[WC] hafnium titanium tantalum oxide (HfTi2TaO8) (space group Imm2), on the lattice of HfTi2VO8: average DOS within approximately ±0.4 eV of the Fermi level = 0.398 states/eV per atom, spin polarisation of the electronic states near the Fermi level = 48.59 %, largest single-site spin moment (m_max) = 0.412 μB
[PBEsol] Ge3Si5C4 (space group P3m1): average DOS within approximately ±0.4 eV of the Fermi level = 0.207 states/eV per atom
[rev-vdW-DF2] W2V2SeTe7 (space group Pm): average DOS within approximately ±0.4 eV of the Fermi level = 0.466 states/eV per atom
[PBEsol] SrHfCu8Ge2 (space group Cmmm): average DOS within approximately ±0.4 eV of the Fermi level = 0.415 states/eV per atom
[LDA] Co3CdN (space group Pm-3m), no spin: average DOS within approximately ±0.4 eV of the Fermi level = 1.311 states/eV per atom
[LDA] ZnAsS (space group Pnma): average DOS within approximately ±0.4 eV of the Fermi level = 0.220 states/eV per atom
[PBEsol] Ta5Ti2Ru7 intermetallic (space group P4/mmm), +1.5% biaxial strain in the (001) plane, other dimensions held: average DOS within approximately ±0.4 eV of the Fermi level = 0.873 states/eV per atom, ΔE vs. the undeformed cell = 10.87 meV per atom, mean in-plane stress σ_∥ (positive = tensile) = 7.823 GPa
[r2SCAN] ReMoO6 (space group P4/nmm): average DOS within approximately ±0.4 eV of the Fermi level = 0.173 states/eV per atom
[PBEsol] trimolybdenum phosphide (space group I-42m): average DOS within approximately ±0.4 eV of the Fermi level = 0.682 states/eV per atom
[r2SCAN] chromium vanadium sulfide (CrVS4) (space group Imma), at 2 GPa: average DOS within approximately ±0.4 eV of the Fermi level = 0.463 states/eV per atom, spin polarisation of the electronic states near the Fermi level = 31.23 %, largest single-site spin moment (m_max) = 2.466 μB
[PBEsol+SOC] alpha-zirconium monosilicide: average DOS within approximately ±0.4 eV of the Fermi level = 0.309 states/eV per atom
[r2SCAN] niobium tungsten selenide (NbW3Se8) (space group Pmm2): average DOS within approximately ±0.4 eV of the Fermi level = 0.263 states/eV per atom
[LDA (VWN)] CoPt2Ni3Si6 (space group P4mm): average DOS within approximately ±0.4 eV of the Fermi level = 0.287 states/eV per atom
[WC] hafnium titanium niobium silicide (HfTi2NbSi8) (space group Amm2), +4.5% biaxial strain in the (001) plane: average DOS within approximately ±0.4 eV of the Fermi level = 0.375 states/eV per atom
[r2SCAN] zirconium hafnium silicide (Zr3Hf5Si8) (space group Pmm2), at 2 GPa: average DOS within approximately ±0.4 eV of the Fermi level = 0.413 states/eV per atom
[PBE+D3(BJ)] TaTi3Se8 (space group P-3m1), +1.2% biaxial strain in the (0001) plane: average DOS within approximately ±0.4 eV of the Fermi level = 0.382 states/eV per atom, ΔE vs. the undeformed cell = 2.363 meV per atom, mean in-plane stress σ_∥ (positive = tensile) = 1.724 GPa
[PBEsol] tin silicide (SnSi2) (space group C2/m): average DOS within approximately ±0.4 eV of the Fermi level = 0.156 states/eV per atom
[WC] PdAu4Cu3Sn4 intermetallic (space group C2/m), +0.8% uniaxial strain along [010]: average DOS within approximately ±0.4 eV of the Fermi level = 0.353 states/eV per atom
[PBEsol] VHf2NbO8 (space group Cmm2) (remark: doubtful): average DOS within approximately ±0.4 eV of the Fermi level = 0.313 states/eV per atom, spin polarisation of the electronic states near the Fermi level = 94.66 %
[r2SCAN] hafnium zirconium tantalum nitride (Hf2Zr3TaN6) (space group P3m1), -4.5% biaxial strain in the (0001) plane, other dimensions held: average DOS within approximately ±0.4 eV of the Fermi level = 0.280 states/eV per atom, ΔE vs. the undeformed cell = 113.4 meV per atom, mean in-plane stress σ_∥ (positive = tensile) = -38.06 GPa
[LAK] manganese disulfide (space group Pa-3), -2.25% uniaxial strain along [111]: average DOS within approximately ±0.4 eV of the Fermi level = 0.281 states/eV per atom, spin polarisation of the electronic states near the Fermi level = -97.51 %, largest single-site spin moment (m_max) = 1.186 μB [experiment: unstrained MnS2 (pyrite, Pa-3): ordered moment = 5 μB (for Mn)]
[PBE] MnN (space group I-4m2), +0.75% biaxial strain in the (001) plane: average DOS within approximately ±0.4 eV of the Fermi level = 0.876 states/eV per atom, largest single-site spin moment (m_max) = 1.617 μB, ΔE vs. the undeformed cell = 0.403 meV per atom, mean in-plane stress σ_∥ (positive = tensile) = 1.112 GPa [experiment: unstrained MnN (theta-MnN, tetragonally distorted NaCl type, I4/mmm): ordered moment = 3.3 μB (for Mn, 300 K, neutron powder diffraction)]
[SCAN] Mg5Co9P7 (space group P-6): average DOS within approximately ±0.4 eV of the Fermi level = 0.604 states/eV per atom
[WC] dicobalt silicide (space group Pnma), no spin: average DOS within approximately ±0.4 eV of the Fermi level = 1.038 states/eV per atom